Calculated properties

rhombohedral Ca3W2O9 (space group R-3c, No. 167) | HSE06 (remark: without LO-TO splitting) | top zone-centre optical mode: 916 cm^-1
monoclinic Li4AlCr3O8 (space group P2/m, No. 10) | r²SCAN+U | ΔEf: -2.6 eV per atom
tetragonal AgAl3As2Te2 (space group P-4m2, No. 115) | HSE06 | theoretical energy gap: 1.6 eV
AgMgGaTe3 (space group Cm), start: r²SCAN | GW (G0W0 from r²SCAN) | theoretical energy gap: 1.3 eV
monoclinic Na2Bi4O7 (space group C2/c, No. 15) | DD-r²SCANH with spin-orbit coupling | theoretical energy gap: 4.5 eV
tetragonal Ca4MnSe5 (space group I-4, No. 82) | r²SCAN+rVV10 | V/N: 33 Å³ per atom
ThSi2-type YSi2 (space group I41/amd) | PBEsol with the coupling to phonons | Sommerfeld coefficient: 5.03 mJ/(mol K²)
orthorhombic gallium(II) chloride (GaCl2) (space group Pnna, No. 52) | HSE06 | V/N: 31 Å³ per atom; vs measured: volume = 27.92 Å³/atom (diffraction)
BaSO4 (space group Pnma), (210) surface | r²SCAN+rVV10 | specific surface energy: 0.5 J/m²
monoclinic Mg2NiTa2O8 (space group C2/c, No. 15) | Boltzmann equation in r²SCAN (remark: without scattering by spins) | κph anisotropy ratio (max/min, 300 K, r2SCAN-BTE): 1.36 | lowest principal lattice thermal conductivity at room temperature from the phonon Boltzmann equation with r2SCAN force constants: 4.79 W/m·K | average lattice thermal conductivity at room temperature from the Boltzmann transport equation with r2SCAN: 5.46 W/m·K | direction-averaged κL (r2SCAN, 300 K, 50 nm grains): 3.2 W/m·K
delafossite copper gallium oxide | r2SCAN | ρ_calc: 6.27 g/cm^3 | E_hull (compound itself excluded from the hull): -14 meV/atom | energy of cohesion: 4.58 eV per atom; vs measured: density = 6.034 g/cm³ (X-ray)
orthorhombic Ga5As3S3 (space group Pmm2, No. 25) | HSE06 with spin-orbit coupling where it matters, at 300 K | hole density-of-states effective mass (HSE06): 0.91 m_0
orthorhombic Mn2VO5 (space group Pnma, No. 62), temperature: 300, grain: 50 | r²SCAN+U | four-phonon contribution to the total scattering rate of heat-carrying phonons at room temperature (BTE, r2SCAN+U): 9.8 % | thermal-conductivity-weighted median phonon mean free path Λ50 at room temperature (Boltzmann transport, r2SCAN with Hubbard U): 17.2 nm | ratio of polycrystalline (50 nm grains) to single-crystal lattice thermal conductivity at room temperature in r2SCAN+U: 76.5 %
tetragonal zinc tetraphosphide (ZnP4) (space group P4_12_12, No. 92) | r²SCAN+rVV10 | ΔEf: -0.2 eV per atom
HgZn2Se3 (space group Cc) | r2SCAN | highest principal lattice thermal conductivity (LTC) at room temperature from an r2SCAN phonon BTE calculation: 1.76 W/m·K
tetragonal Au4GeO4 (space group P4_2/n, No. 86) | HSE06 | theoretical smallest direct gap: 1.58 eV